Calculated properties

## Lu2IrAg (space group Fm-3m), (331) surface
r2SCAN+rVV10 results
γ_surf: 1.6 J/m^2

## delafossite-type copper tantalum nitride
r2SCAN+rVV10, without spin-orbit coupling, over all directions results
CBM effective mass: 0.40 mₑ

## Pd6CuSb (space group C2/m, no. 12), (001) surface
r²SCAN results
γ_surf: 1.3 J/m^2

## BaMnSbF (space group P4/nmm, no. 129)
r2SCAN+rVV10 results
shear modulus of elasticity: 28 GPa
elastic modulus: 70 GPa

## L21 DyAg2In
r²SCAN results
density: 9.84 g/cm^3
energy relative to competing phases: -36 meV per atom
Fermi-level density of states: 0.33 per eV per atom

## MoGeSi (space group I4mm, no. 107)
r²SCAN results
Wulff-shape surface energy Σγ_hkl A_hkl/ΣA_hkl: 2.025 J/m^2
fraction of the Wulff shape covered by the predominant {hkl} family: 32 %
degree of flatness of the equilibrium particle shape: 1
Wulff shape elongation: 1
Wadell sphericity of the Wulff polyhedron: 0.96
ΔEf (5 nm particle): -0.032 eV per atom

## SrAs2P (space group C2/m, no. 12)
r²SCAN results
formation enthalpy: -0.7 eV per atom

## LaCrO4 (space group P21/c)
HSE results
calculated Eg: 2.3 eV

## Li5GaGe2O8 (space group Cc), (010) surface
r²SCAN results
ionization energy: 6.3 eV

## Ge5Te6 (space group C2/m, no. 12)
r2SCAN+rVV10 results
B0: 44 GPa

## palladium ditelluride (space group P-3m1, no. 164)
r²SCAN results
B0: 53 GPa
experimental value: bulk modulus = 102 GPa (trigonal CdI2 type, high-pressure X-ray diffraction)

## Y2SnSe (space group Cmcm, no. 63)
r²SCAN results
shear modulus of elasticity: 40 GPa
elastic modulus: 101 GPa

## ordered Hf0.5Zr2.5CN2 (space group C2/m, no. 12), no spin
r²SCAN results
density: 8.02 g/cm^3
cohesive energy: 7.44 eV per atom
Fermi-level density of states: 0.242 per eV per atom

## ScWO4 (space group Cmmm, no. 65)
Slack's formula on r2SCAN+U's elastic constants results
κL (Slack, 300 K): 18.3 W/m·K

## delafossite LaCuO2 (space group R-3m, no. 166), (01-12) surface
r²SCAN results
ionization energy: 4.1 eV

## Ag3Hg2In3Te8 (space group P-4, no. 81)
r2SCAN+rVV10 results
lowest energy change on exchanging the positions of two dissimilar atoms: 0.14 eV

## Pr2ZnBi4 (space group P-4m2, no. 115), (111) surface
r2SCAN+rVV10 results
γ_surf: 0.8 J/m^2

## NaPt3Ga2 (space group P6/mmm, no. 191)
r²SCAN results
formation enthalpy: -0.6 eV per atom

## Rb2Zn3SiAs4 (space group C222)
r2SCAN+rVV10 results
shear modulus of elasticity: 20 GPa
elastic modulus: 51 GPa

## CaAg2SiSe4 (space group I222, no. 23)
HSE results
calculated Eg: 1.0 eV

## Zr10Si3Sb3 (space group P-62m, no. 189)
r²SCAN results
calculated Eg: 0.0 eV

## LaNdTe3 (space group Pnma, no. 62)
r2SCAN+rVV10 results
density: 6.64 g/cm^3
energy relative to competing phases: -7 meV per atom

## CaAl2Si2 (space group P-3m1, no. 164)
r²SCAN results
shear modulus of elasticity: 46 GPa
elastic modulus: 112 GPa

## Sc4In2C (space group I4/mmm, no. 139), (001) surface
r²SCAN results
E_vac − EF: 3.2 eV

## B20-type manganese monogermanide, (110) surface
r²SCAN results
r²SCAN ΔE_ads(O): -0.32 eV
r²SCAN ΔE_ads(N): -0.51 eV
r²SCAN adsorption energy difference ΔE_N* − ΔE_O*: -0.192 eV

## Hf2Ti2N3 (space group C2/m, no. 12), (31-1) surface
RPBE results
RPBE adsorption energy of H: -0.61 eV
energy of adsorption of OH (GGA-RPBE): -1.473 eV
RPBE-calculated ΔE_ads(H) − ΔE_ads(OH): 0.87 eV

## LaIn15Sb16 (space group Cm, no. 8), (021) surface
r2SCAN+rVV10 results
γ_surf: 0.5 J/m^2

## AcRh2In2 (space group P4/nmm, no. 129)
r²SCAN results
Wulff shape elongation: 1.03
degree of flatness of the equilibrium particle shape: 1
fraction of the Wulff shape covered by the predominant {hkl} family: 30 %
Wulff-shape surface energy Σγ_hkl A_hkl/ΣA_hkl: 1.08 J/m^2
ΔEf (5 nm particle): -0.456 eV per atom
Wadell sphericity of the Wulff polyhedron: 0.97

## CdZn4Te5 (space group P3m1)
DD-RSH-CAM with spin-orbit coupling results
calculated energy by which the lowest direct gap exceeds the band gap with the DD-RSH-CAM functional: 0.00 eV

## cubic boron arsenide
an optimally tuned hybrid (PBE-based, with a spin-orbit correction) results
calculated smallest vertical gap minus fundamental gap at the optimally tuned hybrid level: 2.12 eV

## LiNi6Ga6 (space group P6/mmm, no. 191), (0001) surface, no spin
r²SCAN results
E_vac − EF: 4.5 eV

## LiNbO3-type zinc metastannate (space group R3c, no. 161)
r2SCAN, at 300 K with vibrations results
mean atomic volume at T = 300 K (r²SCAN, lattice vibrations included): 11.36 Å³ per atom